DFT results

Within r2SCAN+rVV10, MgCdTe2 (space group Cm) is found to have a volume per atom of 34.0 Å3/atom.

Al2Se3 (space group P61, No. 169) was studied in DFT (PBEsol), where its volume per atom equals 24.2 Å3/atom. When Al2Se3 (Cc) is measured, the volume is 24.63 Å³/atom (diffraction).

Within Tersoff (force field), GeSi7 (space group P-4m2) (-3% biaxial strain in the (001) plane) is found to have a volume per atom of 19.7 Å3/atom.

Within SevenNet-l3i5 (machine-learned potential), CrMn2GaN (space group P4/mmm, No. 123) (ordering with P4/mmm symmetry, 33% of pairs unlike) is found to have a volume per atom of 10.8 Å3/atom.

CdMgCl4 (space group C2/m, No. 12) was studied in PBE+D3(BJ), where its volume per atom equals 23.7 Å3/atom.

Within PET-MAD-S 1.6 (machine-learned potential), MgZn2O3 (space group P3m1, No. 156) is found to have a volume per atom of 11.8 Å3/atom.

V2N3 (space group P-3m1, No. 164) was studied in DFT (PBEsol), where its volume per atom equals 8.3 Å3/atom.

Within DFT (PBEsol), Lu2O3 (space group R-3c) is found to have a volume per atom of 13.5 Å3/atom. When Lu2O3 (I213) is measured, the volume is 14.02 Å³/atom (diffraction).

Within PET-OMAD-S (machine-learned potential), LaCu2Si2 (space group I4/mmm) (+3% uniaxial strain along [110]) is found to have a volume per atom of 16.7 Å3/atom.

Within DFT (PBE), Pb2SnSe2Te (space group I4mm, No. 107) (-0.75% strain applied along the [100] axis) is found to have a volume per atom of 31.6 Å3/atom.

Within DFT (PBE), K2SBr3I3 (space group R3m, No. 160) is found to have a volume per atom of 37.6 Å3/atom.

Within MACE-MPA-0 (machine-learned potential), LiCaLaHf3O9 (space group P3m1, No. 156) is found to have a volume per atom of 14.1 Å3/atom.